NiMn2Cr (Fm-3m, no. 225), ε_biax = +3.6% in the (001) plane, all other strains zero by LDA (remark: doubtful) => calculated band gap 0.00 eV
Pb2SnO4 (P1, no. 1), ε_biax = +4.5% in the (001) plane, all other strains zero by rVV10 => lowest optical phonon at the zone centre (negative if imaginary) 45.12 cm⁻¹
Sc2P (P4/nmm, no. 129) by r²SCAN+rVV10 => calculated band gap 0.00 eV
BiHfTi2 (P4/mmm, no. 123) by r2SCAN (remark: without LO-TO splitting) => highest zone-center phonon frequency 218 cm⁻¹
Ca2SrBr6 (P-62m) by AM05 => mean electron effective mass 0.49 electron masses
Ca2Zn4SiGe3 (Amm2) by r2SCAN => mean distance from Ge to its 5 nearest neighbours 2.533 Å
half-Heusler PtTiGe (F-43m, no. 216) by AM05 => calculated band gap 0.87 eV
In3AlGeO8 (Cm, no. 8) by r2SCAN => mean electron effective mass 0.26 electron masses
CsBr3 (R-3m) by AM05 => mean electronic relative permittivity 3.659, long-wavelength refractive index (mean over directions) 1.913, birefringence (extraordinary less ordinary index) 0.701
Co7Al2 (P-3m1) by PBEsol (remark: without LO-TO splitting) => highest zone-center phonon frequency 368 cm⁻¹
Nb2ZrTiN4 (P3m1) by PBEsol => lowest optical phonon at the zone centre (negative if imaginary) 108.5 cm⁻¹, resistivity from phonons at 300 K (in the basal plane) 64.54 μΩ cm, resistivity from phonons at 300 K (along c) 36.04 μΩ cm, electron-phonon coupling constant λ 0.721, electrons' mean free path at 300 K 3.662 nm
FeCN2 (R-3m) by r2SCAN => volume 10.2 Å³ per atom [expt.: FeCN2 (P63/mmc): volume = 10.87 Å³/atom (293 K, diffraction)]
hexagonal diamond Si (P6_3/mmc, no. 194), ε_biax = +1.5% in the (0001) plane, all other strains zero by EDIP (force field) => lowest optical phonon at the zone centre (negative if imaginary) 183.1 cm⁻¹
Y4CS2 (Cmmm, no. 65) by SevenNet-l3i5 (machine-learned potential) (remark: without LO-TO splitting) => highest zone-center phonon frequency 421 cm⁻¹
HgPd2Pt2 (Immm, no. 71) by PET-OMat-S (machine-learned potential) => volume 16.5 Å³ per atom
B4PBiSb2 (R3m) by N12 => calculated smallest direct gap 0.278 eV
CdMgRb2F6 (Fm-3m, no. 225), biaxially strained by +1.5% in the (001) plane by vdW-DF-C09 => energy relative to the unstrained cell 2.986 meV/atom, mean in-plane stress, positive in tension 2.049 GPa
NaK3Se4O10 (Pm, no. 6), fixed K3NaS4O10 cell by DSH => calculated smallest direct gap 4.855 eV
LuSeF (Cmcm, no. 63) by DD-RSH-CAM => calculated band gap 4.32 eV
AgIr2Cd2Mg (I4mm, no. 107) by revTPSS => calculated band gap 0.00 eV
SnCa8GeP2 (I4/mmm, no. 139) by HSE06 => density of states within about 0.4 eV of the Fermi level 0.332 states/eV per atom, shear modulus (Hill average) 24.82 GPa, Young's modulus (Hill average) 61.70 GPa, highest zone-centre vibration of the computed cell 224.5 cm⁻¹, energy of mixing from Ca4GeP and Ca4SnP in the P4/mmm structure 3.240 meV/atom, Poisson's ratio (Hill average) 0.243
CuZnHf4 (P4/mmm, no. 123) by PBEsol => lowest optical phonon at the zone centre (negative if imaginary) 59.09 cm⁻¹, resistivity from phonons at 300 K (in the basal plane) 40.24 μΩ cm, resistivity from phonons at 300 K (along c) 68.73 μΩ cm, electron-phonon coupling constant λ 0.519, electrons' mean free path at 300 K 3.261 nm
FeMn2Ru6Nb3 (Immm, no. 71) by PET-OMat-S (machine-learned potential) => transverse speed of sound in a polycrystal 2.989 km/s, elastic Debye temperature 404.9 K
Zr2CS MAX phase (P63/mmc), +3% biaxial strain in the (10-10) plane, other dimensions held by mBEEF => density of states within about 0.2 eV of the Fermi level 0.220 states/eV per atom